PBEsol predicts that CeRuSn in C2/m, #12 has an average volume per atom of 22.1 Å³ per atom.
PET-OMat-S (machine-learned potential) predicts that RbDyO2 in R-3m has an average volume per atom of 17.5 Å³ per atom. Experiment gives it a volume of 16.96 Å³/atom (diffraction).
PBEsol gives Sc2W2C3 in C2/m, #12 an average volume per atom of 12.6 Å³ per atom.
SevenNet-0 (machine-learned potential) gives RuCo4Cu3 in Pmmm an average volume per atom of 11.8 Å³ per atom.
r2SCAN gives VMoPd4 in P4/mmm, #123 an average volume per atom of 14.6 Å³ per atom.
PBEsol predicts that InAsS in P2_1/m, #11 has an average volume per atom of 21.4 Å³ per atom.
MACE-MPA-0 (machine-learned potential) gives TaNb5Mo6 in Immm, #71 an average volume per atom of 16.9 Å³ per atom.
PBEsol predicts that K2LaBiSe4 in P2/m, #10 has an average volume per atom of 30.6 Å³ per atom.
PET-OMat-S (machine-learned potential) gives NiPtSi2 in Pmn2_1, #31 an average volume per atom of 13.8 Å³ per atom.
EAM (force field) predicts that Ti2Ni3Cu in P-3m1, #164 has an average volume per atom of 13.4 Å³ per atom.
PBEsol predicts that Ba5Ca in P-62m, #189 has an average volume per atom of 54.4 Å³ per atom.
MS1 gives Mg6SeS5 in Pm, #6 an average volume per atom of 23.4 Å³ per atom.
vdW-DF2 predicts that Ga2PSb in Pmn21 has an average volume per atom of 27.4 Å³ per atom.
r2SCAN gives Lu5ScAl2N in I4mm, #107 an average volume per atom of 21.7 Å³ per atom.
HSE06 gives CsCaHCl2 in P4/mmm, #123 an average volume per atom of 27.9 Å³ per atom.
PET-OMat-S (machine-learned potential) gives Pd2B in Pnnm, #58 an average volume per atom of 12.9 Å³ per atom. In the lab, Pd2B (Pnnm) shows a volume of 12.47 Å³/atom (diffraction).